First-principles data

According to DFT (r2SCAN), trigonal SnZrScN (P-3m1) has a volumetric mass density of 6.526 g/cc, an average nearest-neighbor distance of 2.464 Å, a unit-cell edge length a of 3.293 Å, a unit cell dimension c of 14.57 Å and an avg. NN distance at the Zr site (3 neighbors) of 2.281 Å.
According to DFT (r2SCAN), ScGaZnO4 (R3m) (on the lattice of InGaZnO4) has a static k value of 16.0.
According to DFT (r2SCAN), hexagonal indium(III) oxide (In<sub>2</sub>O<sub>3</sub>) (P6<sub>3</sub>/mmc) (P = 4 GPa) has a minimum optical phonon frequency ω<sub>min</sub> at the Γ point (imaginary modes negative) of 69.20 cm-1.
At the DFT-LDA level, cubic InPdPtSc (F-43m) (-1.2% biaxial strain parallel to (111)) shows an electronic density of states near the Fermi level (within about 0.2 eV) of 0.477 states/eV per atom and a Fermi velocity averaged over the Fermi surface of 6.592 10⁵ m/s.
At the PET-OMat-S (machine-learned potential) level, tetragonal RhMnSrP<sub>2</sub> (I-4m2) shows a bulk modulus of 75 GPa.
In the lab, CuSbS2 (orthorhombic chalcostibite, Pnma) shows a highest zone-centre phonon of 332 cm⁻¹ (film, Raman spectroscopy). At the DFT (r2SCAN) level, chalcostibite copper antimony disulfide (-1.6% biaxial strain parallel to (001)) (remark: without LO-TO splitting) shows a maximum zone-center phonon frequency (no LO-TO splitting) of 349 cm-1.
In the lab, ZnSe (zincblende, F-43m) at ambient pressure shows a highest zone-centre phonon of 207 cm⁻¹ (Raman scattering). At the PET-OMAD-S (machine-learned potential) level, hexagonal zinc(II) selenide (P = 1 GPa) (remark: without LO-TO splitting) shows a maximum zone-center phonon frequency (no LO-TO splitting) of 219 cm-1.
In the lab, LuPO4 (I41/amd) at ambient pressure shows a highest zone-centre phonon of 1069 cm⁻¹ (single crystal, polarized micro-Raman at room temperature). According to DFT (r2SCAN), zircon-type LuPO4 (I41/amd) (at 6 GPa) (remark: without LO-TO splitting) has a maximum zone-center phonon frequency (no LO-TO splitting) of 1100 cm-1.